PET-MAD-S 1.6 (machine-learned potential) predicts that tetragonal Cs$_{3}$TiF$_{7}$ (space group P4/mbm) (biaxially strained by +2.4% in the (001) plane) has a mean atomic volume of 20.7 A^3/atom. Measurements on unstrained Cs3TiF7 (P4/mbm) find a volume of 20.60 Å³/atom (diffraction).
r2SCAN+D3(BJ) gives orthorhombic barium orthosilicate (pressurized to 3 GPa) (remark: doubtful) a harmonic mean of the directional hole effective masses of 2.686 m0.
PBEsol predicts that Mn2NbMoO8 (space group Pm) has a spin polarization around the Fermi energy of 13.82 %.
HSE06 gives rhombohedral Al$_{3}$GaO$_{6}$ (space group R$\bar{3}$) (remark: doubtful: it includes the strain energy of another functional's geometry) an energy per atom referenced to the R3 atomic arrangement of 0.942 meV/atom.
PBEsol predicts that RuNbN2 (space group P3m1) (at 10 GPa) has a mean atomic volume of 11.2 A^3/atom.
PET-OMat-S (machine-learned potential) gives trigonal AlYIn$_{2}$O$_{6}$ (space group P3m1) (pressurized to 9 GPa) a mean atomic volume of 11.6 A^3/atom.
revPBE predicts that orthorhombic GeTiO$_{4}$ (space group Cmmm) has a theoretical minimum direct band gap of 1.090 eV.
r2SCAN predicts that a sheet of carbon has a work function φ of 4.27 eV.
r2SCAN predicts that tetragonal chromium(II) oxide (space group P4$_{2}$/mmc) (biaxially strained by -0.8% in the (001) plane) has a perpendicular strain ε$_{⊥}$ along the (001) normal of 0.592 %.
PBEsol gives Heusler FeCo$_{2}$Ge (space group Fm$\bar{3}$m) a mean atomic volume of 11.3 A^3/atom.
PBE predicts that rhombohedral bismuth ferrite (space group R3c) (+1% biaxial strain in (0001), no Poisson relaxation) (remark: not the ground state; doubtful) has an E$_{strain}$ of 1.989 meV/atom and an average in-plane stress (tensile positive) of 1.681 GPa.
r2SCAN0 predicts that InSc2AlN4 (space group P-4m2) (-0.75% biaxial strain in the (001) plane) has a theoretical minimum direct band gap of 3.924 eV.
PET-OMat-S (machine-learned potential) predicts that Al4GaInN6 (space group P3m1) (+1.5% biaxial strain parallel to (0001)) has a mean atomic volume of 11.9 A^3/atom.
MACE-MPA-0 (machine-learned potential) predicts that SiGe (space group Cm) has a mean atomic volume of 21.7 A^3/atom.
PBE+D3(BJ) gives monoclinic CuAsCl$_{4}$ (space group C2/m) a formation energy of -0.57 eV atom⁻¹.
PBE predicts that tetragonal PdPt (space group P4/mmm) (same cell size and shape as NiPt) (remark: without LO-TO splitting) has a top zone-centre optical mode of 282 1/cm.